First-principles data

HSE06 predicts that Zn5S3Se2 in R3m (at 3 GPa) has a calculated min. direct gap of 2.902 eV.
HSE06 predicts that CsAg2Cl3 in Cmcm has a calculated min. direct gap of 3.757 eV.
PBE gives ordered Si0.5Sn0.5 in C2/c, monoclinic (ε_biax = -1% in the (001) plane) a calculated min. direct gap of 0.545 eV.
In the lab, O3SrTi (Pm-3m) at ambient pressure shows a smallest direct gap of 3.74 eV (photoelectrolysis quantum efficiency). GW (G0W0@PBE) predicts that cubic O3SrTi (P = 3 GPa) has a calculated min. direct gap of 3.711 eV.
PBE gives C4CdN4S4Zn in I-4, tetragonal (ε_biax = +1.2% in the (001) plane) a calculated min. direct gap of 3.871 eV.
GW (G0W0@PBE) gives cubic perovskite AlO3Y a calculated min. direct gap of 5.324 eV.
HSE06@PBE predicts that Cd4S2SeTe in Cm (-2% biaxial strain in the (001) plane) has a calculated min. direct gap of 1.103 eV.
r2SCAN gives AsCd in Pbca, orthorhombic a calculated min. direct gap of 0.615 eV.
r2SCANh gives ordered Zr0.75Ti0.25O2 in C222, orthorhombic (ε_biax = -2.25% in the (100) plane) a calculated min. direct gap of 4.200 eV.
In the lab, unstrained O2Ti (anatase, I41/amd) shows a smallest direct gap of 3.5 eV. PBE0 predicts that O2Ti in Fd-3m, cubic (ε_biax = -2.25% in the (110) plane) has a calculated min. direct gap of 5.697 eV.
r2SCANh gives CLi4SrTe in R3m, rhombohedral (P = 9 GPa) a calculated min. direct gap of 1.394 eV.
GW (G0W0@PBE) predicts that CdZn3Se2Te2 in Pm has a calculated min. direct gap of 1.296 eV.
PBE+D3(BJ) predicts that thortveitite-type As2Cd2O7 has a calculated min. direct gap of 2.001 eV.
In the lab, unstrained GeO2 (rutile, P42/mnm) shows a band gap of 4.68 eV (10 K, optical absorption). GW (G0W0@PBE) predicts that rutile GeO2 (uniaxially strained by +2% along [001], zero transverse strain) has a calculated min. direct gap of 2.842 eV.
PBE0 gives half-Heusler CoSbTi in F-43m, cubic a calculated min. direct gap of 3.218 eV.
LDA gives S3SnSr in R3m, rhombohedral (P = 2 GPa) a calculated min. direct gap of 0.625 eV.
GW (G0W0@LDA) gives antifluorite Rb2S in Fm-3m, cubic a calculated min. direct gap of 4.031 eV.
In experiments on unstrained SZn (8H, P63mc), the band gap is 3.83 eV. HSE06@PBE gives 8H-SZn in P63mc, hexagonal (ε_biax = +2% in the (0001) plane) a calculated min. direct gap of 3.168 eV.
HSE03 predicts that GaInO6Zn3 in R3m, rhombohedral has a calculated min. direct gap of 2.571 eV.
HSE06@PBE gives Ca2CdF8Sn in P4mm, tetragonal a calculated min. direct gap of 4.261 eV.
HSE06 gives TiPb2O6 in C222 a calculated min. direct gap of 2.913 eV.
HSE06@PBE predicts that AlGa5N6 in P3m1, trigonal (ε_biax = -0.5% in the (0001) plane) has a calculated min. direct gap of 3.490 eV.
HSE06@PBE predicts that SnTe3Tl2 in C2/m, monoclinic (remark: doubtful: the step to a band edge, which was taken from another method's bands, may not hold here) has a calculated min. direct gap of 0.490 eV.
When unstrained BaO3Ti (Pm-3m) is measured, the band gap is 3.41 eV (thermal gap from high-temperature equilibrium conductivity (above 600 C), conductivity minimum vs PO2). r2SCAN gives BaO3Ti in Pm-3m, cubic (same cell size and shape as SrTiO3) a calculated min. direct gap of 2.384 eV.
When Ta2O5 (Amm2) is measured, the band gap is 4.0 eV (powder, diffuse reflectance). LDA gives Ta2O5 in Pmm2 a calculated min. direct gap of 2.705 eV.
PBE gives GaAlN2 in P3m1 (+2.25% biaxial strain in the (0001) plane) a calculated min. direct gap of 2.432 eV.
r2SCAN+D3(BJ) predicts that MoSeS in P-3m1 (-1.5% uniaxial strain along [11-20]) has a calculated min. direct gap of 0.907 eV.
PBEsol predicts that ordered Sn0.5Si0.5C in R3m, rhombohedral has a calculated min. direct gap of 2.121 eV.
PBE0@PBE predicts that Y5Al3O12 in P-1 has a calculated min. direct gap of 7.781 eV.
HSE06@PBE predicts that ordered Mg0.5Zn0.5Se in P3m1, trigonal (ε_[11-20] = +0.75%, uniaxial) has a calculated min. direct gap of 2.457 eV.
PBEsol predicts that CsLiO6Ta2 in Fm-3m, cubic (P = 2.5 GPa) has a calculated min. direct gap of 2.067 eV.
HSE03 predicts that CdHgSe3Zn in P3m1, trigonal (remark: doubtful: differences from other cells or methods may come from unequal k-meshes, smearings or other settings) has a calculated min. direct gap of 0.738 eV.